Calculated properties

1. CaSbI in Fmmm: GGA-PBE unit-cell parameter a 7.481 Å, lattice parameter b 9.434 Å, cell parameter along the c axis 11.60 Å, crystallographic density D_x 4.685 g/cm³, mean nearest-neighbour distance 3.038 Å
2. Nb-Au compound Nb3Au in Pm-3n, [111] axis strained uniaxially by -3%: r²SCAN unit-cell parameter a 5.205 Å, crystallographic density D_x 11.22 g/cm³, mean nearest-neighbour distance 2.676 Å, min. Nb–1NN distance 2.603 Å, longest Nb bond length in the first coordination shell 3.280 Å, mean transverse strain ε_trans 1.223 % [expt.: unstrained Nb3Au (Pm-3n): a = 5.208 Å (diffraction)]
3. Sn3Ge4Te7 in C2/m, -1.5% biaxial strain in the (010) plane: r²SCAN unit-cell parameter a 18.64 Å, lattice parameter b 4.370 Å, cell parameter along the c axis 10.51 Å, crystallographic density D_x 6.444 g/cm³, mean nearest-neighbour distance 2.992 Å, min. Ge–1NN distance 2.941 Å
4. SnSiSe4 in C2: GGA-PBEsol unit-cell parameter a 5.785 Å, lattice parameter b 11.75 Å, cell parameter along the c axis 10.84 Å, crystallographic density D_x 4.188 g/cm³, mean nearest-neighbour distance 2.354 Å, angle β between the conventional lattice vectors a and c 95.35 deg
5. titanium molybdenum nitride (TiMo3N4) in P2/m: r²SCAN unit-cell parameter a 4.933 Å, lattice parameter b 2.858 Å, cell parameter along the c axis 5.621 Å, crystallographic density D_x 8.207 g/cm³, mean nearest-neighbour distance 2.150 Å, angle β between the conventional lattice vectors a and c 90.16 deg
6. Ga8P7Sb in Cm: GGA-PBE unit-cell parameter a 26.87 Å, lattice parameter b 3.943 Å, cell parameter along the c axis 6.827 Å, crystallographic density D_x 4.255 g/cm³, mean nearest-neighbour distance 2.397 Å, angle β between the conventional lattice vectors a and c 104.7 deg
7. zirconium tantalum molybdenum carbide (ZrTa2Mo3C6) in P2/m, (001) plane strained biaxially by +0.8%: GGA-PBEsol unit-cell parameter a 5.466 Å, lattice parameter b 3.146 Å, cell parameter along the c axis 7.630 Å, crystallographic density D_x 10.29 g/cm³, mean nearest-neighbour distance 2.182 Å, min. C–1NN distance 2.163 Å
8. manganese cobalt niobium oxide (Mn2CoNb2O8) in C2/c: PBE+U unit-cell parameter a 19.29 Å, lattice parameter b 6.133 Å, cell parameter along the c axis 5.282 Å, angle β between the conventional lattice vectors a and c 90.60 deg
9. Zn3SSeTe in P3m1, (0001) plane strained biaxially by -1.5%: GGA-PBEsol unit-cell parameter a 3.967 Å, cell parameter along the c axis 9.966 Å, crystallographic density D_x 5.314 g/cm³, mean nearest-neighbour distance 2.401 Å, min. Te–1NN distance 2.537 Å, longest Te bond length in the first coordination shell 2.619 Å
10. NbMo3 in P2/m: GGA-PBEsol unit-cell parameter a 2.739 Å, lattice parameter b 4.472 Å, cell parameter along the c axis 5.240 Å, crystallographic density D_x 10.00 g/cm³, mean nearest-neighbour distance 2.729 Å, angle β between the conventional lattice vectors a and c 100.0 deg
11. bismuth scandium aluminum oxide (Bi2ScAlO6) in P4/mmm, external pressure of 4 GPa: GGA-PBE unit-cell parameter a 3.936 Å, cell parameter along the c axis 7.725 Å, crystallographic density D_x 8.127 g/cm³, mean nearest-neighbour distance 2.067 Å, min. Bi–1NN distance 2.710 Å, longest Bi bond length in the first coordination shell 2.806 Å
12. stannite-type CZTSe, (110) plane strained biaxially by -1.6%: GGA-PBEsol unit-cell parameter a 5.662 Å, cell parameter along the c axis 11.15 Å, crystallographic density D_x 5.829 g/cm³, mean nearest-neighbour distance 2.406 Å, min. Se–1NN distance 2.372 Å, longest Se bond length in the first coordination shell 2.585 Å [expt.: unstrained Cu2ZnSnSe4 (stannite, I-42m): a = 5.681, c = 11.34 Å (300 K), density 5.67 g/cm³ (298 K)]
13. orthorhombic nickel germanide in Pnma, [100] axis strained uniaxially by -0.75%: GGA-PBE unit-cell parameter a 5.350 Å, lattice parameter b 3.498 Å, cell parameter along the c axis 5.843 Å, crystallographic density D_x 7.976 g/cm³, mean nearest-neighbour distance 2.350 Å, min. Ge–1NN distance 2.350 Å [expt.: NiGe (Pnma): a = 5.4, b = 3.45, c = 5.85 Å (powder, X-ray diffraction, on the paper's own axes)]
14. HfTaNb2C4 in Cmmm, at 3 GPa: r²SCAN unit-cell parameter a 6.362 Å, lattice parameter b 9.001 Å, cell parameter along the c axis 3.177 Å, crystallographic density D_x 10.83 g/cm³, mean nearest-neighbour distance 2.236 Å, min. Nb–1NN distance 2.248 Å
15. Ge5Si in Imm2: GGA-PBEsol unit-cell parameter a 3.996 Å, lattice parameter b 11.97 Å, cell parameter along the c axis 5.631 Å, crystallographic density D_x 4.825 g/cm³, mean nearest-neighbour distance 2.425 Å, min. Ge–1NN distance 2.406 Å
16. cadmium sulfide in P6_3mc, [0001] axis strained uniaxially by +1.5%: GGA-PBEsol unit-cell parameter a 4.095 Å, cell parameter along the c axis 27.26 Å, crystallographic density D_x 4.848 g/cm³, mean nearest-neighbour distance 2.522 Å, min. S–1NN distance 2.522 Å, longest S bond length in the first coordination shell 2.529 Å [expt.: unstrained CdS (wurtzite, zincblende): density 4.82 g/cm³ (300 K)]